DFT results

Calculations on ordered GaAs0.8Sb0.2 [R3m] (at 1.5 GPa) with r2SCAN yield a cell volume per atom of 23.4 Å3/atom.

Calculations on KBiSSe [R3m] with optB86b-vdW yield a cell volume per atom of 28.6 Å3/atom.

Calculations on orthorhombic-II HfO2 (under biaxial strain of +1.2% in the (001) plane) with HSE06 yield a cell volume per atom of 10.0 Å3/atom. Experimentally, unstrained HfO2 (P21/c) has a volume of 11.53 Å³/atom (diffraction).

With PET-OMat-S (machine-learned potential), we obtain for Zr3Co4Ge4 [Immm] (under biaxial strain of -2.4% in the (001) plane) a cell volume per atom of 14.5 Å3/atom.

Calculations on PtAgIn6 [P-6m2] with PET-OMAD-S (machine-learned potential) yield a cell volume per atom of 22.8 Å3/atom.

Calculations on YScCdAg [P4mm] with r2SCAN yield a cell volume per atom of 22.9 Å3/atom.

With TPSS, we obtain for Zr3Zn [Pm-3n] a cell volume per atom of 20.3 Å3/atom.

Calculations on SiO2 [Pna2_1] with PBEsol+D3 yield a cell volume per atom of 12.7 Å3/atom. As measured, SiO2 (P3221) has a volume of 12.54 Å³/atom (diffraction).

Calculations on V3Mo5 [P4/mmm] (at 4 GPa) with PBEsol yield a cell volume per atom of 14.1 Å3/atom.

With TM, we obtain for V3Mo3Ge2 [R32] a cell volume per atom of 14.1 Å3/atom.

Calculations on ordered Mg0.5Zn0.5O [I4_1/amd] (under biaxial strain of -1.5% in the (001) plane) with r2SCAN yield a cell volume per atom of 9.4 Å3/atom.

Calculations on InGeTe2 [R-3m] (+3% biaxial strain in the (0001) plane) with BEEF-vdW yield a cell volume per atom of 30.9 Å3/atom.

Calculations on YBaCuFeO5 [P4mm] (under uniaxial strain of +2% in the [001] direction) with r2SCAN (remark: not the ground state) yield a cell volume per atom of 13.0 Å3/atom.

Calculations on Pt7Ni [Fm-3m] (-1% biaxial strain in the (001) plane) with PBEsol yield a cell volume per atom of 14.5 Å3/atom.

With HSE06, we obtain for Hf2W2CN2 [Imm2] a cell volume per atom of 12.1 Å3/atom.

With r²SCAN+rVV10+SOC, we obtain for PdPtF6 [R-3] a cell volume per atom of 12.8 Å3/atom. In the lab, it shows a volume of 13.11 Å³/atom (diffraction).

With LDA, we obtain for Cu2TlGaSe4 [I-42m] a cell volume per atom of 22.8 Å3/atom.

Calculations on Ba2LaTaO6 [Fm-3m] with r²SCAN+rVV10 yield a cell volume per atom of 16.3 Å3/atom.

With MACE-MPA-0 (machine-learned potential), we obtain for MoNiAs [P-62m] a cell volume per atom of 13.4 Å3/atom.

With PBEsol, we obtain for CaScTaIr2 [I-4m2] a cell volume per atom of 20.5 Å3/atom.

Calculations on Na2CdSbH [P4/mmm] with r2SCAN yield a cell volume per atom of 19.6 Å3/atom.

With GFN1-xTB (tight binding), we obtain for zinc-blende GaN [F-43m] (at 8 GPa) a cell volume per atom of 12.0 Å3/atom. As measured, GaN (P63mc) at ambient pressure has a volume of 11.52 Å³/atom (diffraction).

With PBEsol, we obtain for MnIr2Al3 [P4/mmm] a cell volume per atom of 13.0 Å3/atom.

Calculations on CoGe2 [Fm-3m] with SG4 yield a cell volume per atom of 14.5 Å3/atom.